DFT results

| formula | symmetry | case | method | remark | calculated lowest direct band-gap energy E_dir [eV] | observed |
|---|---|---|---|---|---|---|
| Al4As3Sb | R3m | at 4 GPa | r2SCANh | - | 1.801 | - |
| ordered In0.5Ga0.5S0.5Se0.5 | R3m, No. 160 | +0.8% (0001) biaxial strain | HSE06@PBE | - | 1.125 | - |
| ordered InTe0.25Se0.5S0.25 | - | ultrathin sheet | PBE+D3(BJ) | - | 1.432 | - |
| ScTaO4 | Cmmm | -1% biaxial strain in the (100) plane | HSE06 | - | 4.113 | - |
| KYZr2O6 | P4/mmm | - | TPSS | - | 3.174 | - |
| PtS2 (platinum disulfide) | - | ultrathin sheet, with the lattice vectors of PtSe2 | HSE06 | - | 2.224 | - |
| bismuth lanthanum oxide BiLaO3 | R3c, No. 161 | - | PBE | - | 3.310 | - |
| ZnPdO2 | Pmna | -1% biaxial strain in the (010) plane | HSE06@PBE | - | 2.841 | - |
| OsS2 | Pa-3 | on the lattice of FeS2 | HSE06 | - | 1.234 | - |
| indium scandium oxide InScO3 | C2/m, No. 12 | with the lattice vectors of InGaO3 | HSE06 | - | 5.217 | - |
| ordered Al0.8In0.2N | R-3m, No. 166 | - | PBE | - | 3.371 | Al0.8In0.2N (alloy, P63mc): band gap 4.44 eV (film, in the basal plane, 300 K, spectroscopic ellipsometry) |
| tantalum niobium oxide TaNbO5 | C2/m, No. 12 | external pressure of 6 GPa | HSE06@PBE | - | 3.812 | - |
| barium lead zirconium oxide BaPbZr2O6 | Pmm2, No. 25 | +3% (100) biaxial strain, out-of-plane dimension fixed | r²SCAN | - | 4.036 | - |
| lithium bismuth niobium oxide Li2BiNbO6 | R3, No. 146 | [0001] axis strained uniaxially by +1% | HSE06@PBE | - | 3.224 | - |
| ordered Ge0.5Si0.5O2 | Cmmm, No. 65 | +2% (001) biaxial strain | GLLB-SC | - | 5.109 | - |
| ordered Hf0.5Zr0.5O2 | P-4m2, No. 115 | - | AM05 | - | 4.277 | - |
| AlN (aluminum nitride) | - | +1.2% (0001) biaxial strain | HSE06@PBE | - | 5.274 | unstrained AlN (hexagonal, P63mc): band gap 6.28 eV (0 K) |
| barium sulfide Ba2S3 | I41md, No. 109 | [001] axis strained uniaxially by +1.5% | PBEsol | - | 1.501 | - |
| C6Si5Sn | P3m1, No. 156 | external pressure of 4.5 GPa | PBE | - | 2.342 | - |
| Sn3Si | P-4m2 | - | MS2 | doubtful: the gap is so narrow that the bands may be crossed or inverted | 0.046 | - |
| Ba2BiTaO6 | C2/m | - | TPSS | - | 2.559 | Ba2BiTaO6 (R-3): band gap 3.2 eV (film, 40 nm, optical absorption) |
| wurtzite GaAs | P63mc | -2.25% uniaxial strain along [11-20], other dimensions held | LDA | - | 0.482 | unstrained GaAs (zincblende, F-43m): band gap 1.43 eV |
| Cd2Zn2S3Se | P3m1 | - | LDA | - | 1.024 | - |
| SnC (tin carbide) | F-43m, No. 216 | with the lattice vectors of TiC | HSE06 | doubtful: the pseudopotential, basis or grid may have caused an error | 4.472 | - |